Simulation summary

Task: estimate the r2SCAN result for CaYHf2N4 (calcium yttrium hafnium nitride) (No. 10).
Answer: cell volume per atom 13 A^3/atom

Task: estimate the r2SCAN result for Al2O3 (Cm).
Answer: cell volume per atom 10 A^3/atom
As measured, Al2O3 (R-3c) has a volume of 8.47 Å³/atom (diffraction).

Task: estimate the r2SCAN result for AgAuInSb (silver gold indium antimonide) (No. 156).
Answer: cell volume per atom 23 A^3/atom

Q: What does r2SCAN give for Ca2NiS (calcium nickel sulfide) (No. 63)?
A: The cell volume per atom is 23 A^3/atom.

Q: What does HSE06 give for ordered Cd0.5Zn0.5As2 (No. 22)?
A: The cell volume per atom is 24 A^3/atom.

Task: estimate the r2SCAN result for Si4B12O13 (No. 164).
Answer: cell volume per atom 12 A^3/atom

Q: What does r2SCAN give for Sr3ZnSi2O8 (No. 15)?
A: The cell volume per atom is 13 A^3/atom.

Task: estimate the r2SCAN result for Fe4AlSi3 (iron aluminum silicide) (No. 123).
Answer: cell volume per atom 10 A^3/atom

Task: estimate the r2SCAN result for FeBe3AlB (iron beryllium aluminum boride) (No. 160).
Answer: cell volume per atom 8 A^3/atom

Task: estimate the HSE06 result for Zn3H2Cl4 (No. 43).
Answer: cell volume per atom 24 A^3/atom

Q: What does r2SCAN give for K7Mg6CdH8F13 (No. 115)?
A: The cell volume per atom is 13 A^3/atom.

Q: What does r2SCAN+rVV10 give for NaSn2As2 (sodium tin arsenide) (No. 166)?
A: The cell volume per atom is 25 A^3/atom.
In the lab, it shows a volume of 25.55 Å³/atom (diffraction).